Calculated properties

Within PBE, cubic GaAs (+1.5% uniaxial strain along [110]) (remark: doubtful: the gap is so narrow that the bands may be crossed or inverted) is found to have a theoretical band gap E$_{g}$ of 0.1 eV. Experimentally, unstrained GaAs (sphalerite, F-43m) has a band gap of 1.43 eV (at Γ).
Within r2SCAN, PbZnSeTe [P3m1] is found to have a theoretical band gap E$_{g}$ of 0.8 eV.
PtZn [P4/mmm] (on the lattice of NiZn) was studied in rSCAN, where its theoretical band gap E$_{g}$ equals 0.0 eV.
wurtzite BP [P63mc] (+1% biaxial strain in the (0001) plane, other dimensions held) was studied in GW (G0W0@PBE), where its theoretical band gap E$_{g}$ equals 1.8 eV. Experiment gives unstrained BP (phase not stated) a band gap of 2.1 eV (indirect, approximate).
CuPdNiGa [F$\bar{4}$3m] (at 10 GPa) was studied in LAK, where its theoretical band gap E$_{g}$ equals 0.0 eV.
ordered Mo$_{0.25}$W$_{0.75}$S$_{2}$ [Imm2] (-1% biaxial strain in the (010) plane) was studied in r2SCAN+rVV10, where its theoretical band gap E$_{g}$ equals 1.1 eV. In the lab, Mo0.25W0.75S2 (alloy, P63/mmc) shows a band gap of 2.27 eV (1 layer, 300 K, scanning tunnelling spectroscopy).
SnSi7C8 [P3m1] (+0.8% biaxial strain in the (0001) plane) was studied in HSE06@PBE, where its theoretical band gap E$_{g}$ equals 1.9 eV.
Within PBEsol, Cr$_{2}$VWMn$_{4}$ [R$\bar{3}$m] (+2.25% biaxial strain in the (0001) plane) is found to have a theoretical band gap E$_{g}$ of 0.0 eV.
Within GW (G0W0@PBEsol), ScAlO$_{3}$ [Pm$\bar{3}$m] is found to have a theoretical band gap E$_{g}$ of 3.1 eV.
Within PBE0, CdMnSe$_{2}$ [R3m] (remark: not the ground state) is found to have a theoretical band gap E$_{g}$ of 2.1 eV.
Within PBE, SnPbO$_{2}$ [P4mm] (-4.5% biaxial strain in the (001) plane, other dimensions held) is found to have a theoretical band gap E$_{g}$ of 0.0 eV.
Within HSE06@PBE, an atomically thin sheet of W$_{3}$S$_{5}$Se (+0.75% uniaxial strain along a shortest lattice vector) is found to have a theoretical band gap E$_{g}$ of 2.3 eV.
Within HSEsol, YAlBN3 [P3m1] (on the lattice of InAlBN3) is found to have a theoretical band gap E$_{g}$ of 2.8 eV.
YRe$_{2}$SiC [Cmcm] was studied in optB86b-vdW, where its theoretical band gap E$_{g}$ equals 0.0 eV.
ordered Zr$_{0.25}$Ti$_{0.75}$O$_{2}$ [C222] (+3.6% shear strain between [100] and [010]) was studied in HSE06 (remark: doubtful: the cells may differ in a second way, such as a distortion that only some of them made, so their differences needn't come from the stated change), where its theoretical band gap E$_{g}$ equals 3.8 eV.
Within PBE, Sc$_{3}$BSn [Pm$\bar{3}$m] (-1% uniaxial strain along [111]) is found to have a theoretical band gap E$_{g}$ of 0.0 eV.